| compound | space group | system | experiment | functional | result |
|---|---|---|---|---|---|
| KBeBr2Cl | C2/m | - | - | r2SCAN+rVV10 | static dielectric constant 6.3 |
| SiCN | Pbcn | - | - | HSE06 | calculated band gap 1.86 eV |
| tetragonal Li2MgZnGa2 | I41/amd, tetragonal | - | - | r2SCAN | net magnetic moment 0.00 μB/atom |
| trigonal NaNb2Te4 | P3m1, trigonal | - | - | vdW-DF3-opt2 | net magnetic moment 0.00 μB/atom |
| monoclinic AlTaO4 | P2/c, monoclinic | - | AlTaO4 (C2/m): volume = 11.73 Å³/atom (diffraction) | r2SCAN | volume 10.0 Å³/atom |
| NaMgBi | P63mc | - | - | r2SCAN | net magnetic moment 0.00 μB/atom |
| cubic ZrP | Fm-3m, cubic | - | - | r2SCAN | resistivity at 300 K of a square wire 8 nm wide in r2SCAN 33.2 μΩ cm |
| orthorhombic Mg2Cd | Pnma, orthorhombic | - | - | r2SCAN | width of the hyperbolic range of photon energy 0.00 eV; chroma C* 1; lightness L* 95; redness a* 0.00; yellowness b* -1; least plasma energy over polarisations 4.84 eV |
| cubic TaOsSb | F-43m, cubic | element: Sb | - | r2SCAN, harmonic | root-mean-square displacement of Sb along one axis at 298 K by r2SCAN 0.059 Å |
| orthorhombic TaIr | Pmma, orthorhombic | - | volume = 15.47 Å³/atom (diffraction) | r2SCAN | volume 15.8 Å³/atom |
| monoclinic Rb2Na2BaP2 | P21/m, monoclinic | - | - | an independent-particle absorption spectrum (r2SCAN+rVV10, shifted to HSE06's gap) | limiting solar efficiency of a film 50 nm thick 17.3 %; birefringence at 589 nm 0.273; refractive index at 589 nm 2.70; calculated height of the onset of absorption above the band gap 0.16 eV |
| orthorhombic Tl3AgO2 | Ibam, orthorhombic | - | - | r2SCAN | calculated band gap 0.00 eV |